Calculated properties

* cristobalite-type BPO4 [I-4, tetragonal]: rVV10 cell parameter a 4.351 angstrom, lattice parameter c 6.713 angstrom [experiment: a = 4.34, c = 6.65 Å (tetragonal, ordered low-cristobalite superstructure, 293 K, powder X-ray diffraction with LaB6 standard)]
* perovskite GdScO3: vdW-DF3-opt2 cell parameter a 5.748 angstrom, b lattice parameter 7.928 angstrom, lattice parameter c 5.473 angstrom [experiment: a = 5.745, b = 7.931, c = 5.481 Å (orthorhombic perovskite, Pnma setting, powder X-ray diffraction, on the paper's own axes)]
* Cu6Sn5 [C2/c]: vdW-DF-cx cell parameter a 11.008 angstrom, b lattice parameter 7.274 angstrom, lattice parameter c 9.778 angstrom, β 98.54 ° [experiment: a = 11.022, b = 7.282, c = 9.827 Å (on the paper's own axes)]
* CeCoIn5 [P4/mmm, tetragonal]: LAK cell parameter a 4.804 angstrom, lattice parameter c 7.616 angstrom [experiment: a = 4.62, c = 7.56 Å (powder X-ray diffraction)]